## tetragonal CuPtCo in I4mm
EAM (force field) results
volume: 12 Å³/atom

## WMoO6 in Pmm2, +3.38% shear strain between [010] and [100]
PBEsol results
energy relative to the unstrained cell: 3.449 meV/atom
shear stress: 2.341 GPa

## cubic GeHfO3 in Pm-3m
SevenNet-l3i5 (machine-learned potential) results
formation energy: -2.1 eV/atom

## tetragonal NbHfPb2O6 in P4/mmm
MACE-MPA-0 (machine-learned potential) results
formation energy: -2.4 eV/atom

## SnC5Si2 in P3m1
PET-OMat-S (machine-learned potential) results
volume: 11 Å³/atom

## GaAlNSb in P3m1
PBE results
formation energy: -0.1 eV/atom

## wurtzite CdS in P63mc
PBEsol results
density: 4.855 g/cm³
mean distance to the nearest neighbour: 2.521 Å
lattice constant a: 4.124 Å
lattice constant c: 6.710 Å
mean distance from the S site to its 4 nearest neighbours: 2.522 Å
observed: density 4.82 g/cm³ (300 K), a = 4.134 Å (hexagonal wurtzite, powder X-ray diffraction)

## monoclinic ReMo3S4Te4 in Pm
rev-vdW-DF2 results
formation energy: -0.4 eV/atom